First-principles data

Q: What does DFT (r2SCAN) give for Fe5B3 (I4/mcm)?
A: The largest atomic magnetic moment is 2.42 Bohr magnetons, the saturation magnetization is 1.88 T, the absolute spin polarisation at the Fermi level is 21 % and the FM stabilisation energy against the most favourable competing order is 103 meV per magnetic atom.

Q: What does DFT (r2SCAN) give for 6H-BaFeO$_3$ (P6$_3$/mmc, hexagonal)?
A: The largest atomic magnetic moment is 3.65 Bohr magnetons, the saturation magnetization is 0.62 T, the absolute spin polarisation at the Fermi level is 100 % and the FM stabilisation energy against the most favourable competing order is 7 meV per magnetic atom.
Experiment gives BaFeO3 (cubic perovskite, Pm-3m) a saturation moment per atom of 0.7 μB (powder, in a saturating field, magnetisation).

Q: What does r2SCAN+U+rVV10 give for MoBr$_2$Cl$_3$ (P$\bar{1}$, triclinic) (remark: the magnetic order is undecided)?
A: The largest atomic magnetic moment is 0.87 Bohr magnetons, the saturation magnetization is 0.07 T and the FM stabilisation energy against the most favourable competing order is 1 meV per magnetic atom.

Q: What does DFT (r2SCAN) give for Y$_4$NiGa$_3$ (Pmm2, orthorhombic)?
A: The largest atomic magnetic moment is 0.11 Bohr magnetons, the saturation magnetization is 0.02 T, the absolute spin polarisation at the Fermi level is 1 % and the FM stabilisation energy against the most favourable competing order is 6 meV per magnetic atom.